Within HSE, Rh2AgGe in Pm-3m is found to have a computed bandgap of 0.00 eV.

LiFeHfSnO6 in R3 was studied in HSEsol (remark: not the ground state), where its computed bandgap equals 3.44 eV.

Within DFT-LDA, TiMo3S2Te6 in P3m1 (at 3 GPa) is found to have a computed bandgap of 0.00 eV.

Within optB86b-vdW, the potassium uranium oxide K₂UO₄ in I4/mmm, tetragonal is found to have a computed bandgap of 2.01 eV.

double perovskite Cs₂NaYbCl₆ (biaxially strained by +1.2% in the (001) plane) was studied in SOGGA11-X (remark: 4f levels left out), where its computed bandgap equals 8.30 eV. Experimentally, Cs2NaYbCl6 (Fm-3m) has an optical gap of 4.12 eV (nanostructure, UV-vis absorption).

Within HSE12s, the Co-Cu-In compound Co₂CuIn₄ in C2/m, monoclinic (constrained to the Co₂CuAl₄ lattice) is found to have a computed bandgap of 0.00 eV.

Within GGA-PBEsol, AlBN2 in P3m1 is found to have a computed bandgap of 4.04 eV.

1T-Nb₂CS₂ in P3̄m1, trigonal (external pressure of 1.5 GPa) was studied in HSEsol, where its computed bandgap equals 0.00 eV. When Nb2CS2 (MXene) at ambient pressure is measured, the band gap is 0 eV (a metal, no gap).

Within HSE, In2PAs in P-4m2 is found to have a computed bandgap of 0.63 eV.

Within r²SCAN, the Ta-W-Ir compound TaWIr₆ in P6̄m2, hexagonal (biaxially strained by +1% in the (0001) plane) is found to have a computed bandgap of 0.00 eV.

Within HISS, the uranium rhodium silicide URh₂Si₂ in I4/mmm, tetragonal is found to have a computed bandgap of 0.00 eV.

Within r²SCAN, the zinc indium tin antimonide ZnIn₂SnSb₄ in Pmm2, orthorhombic is found to have a computed bandgap of 0.00 eV.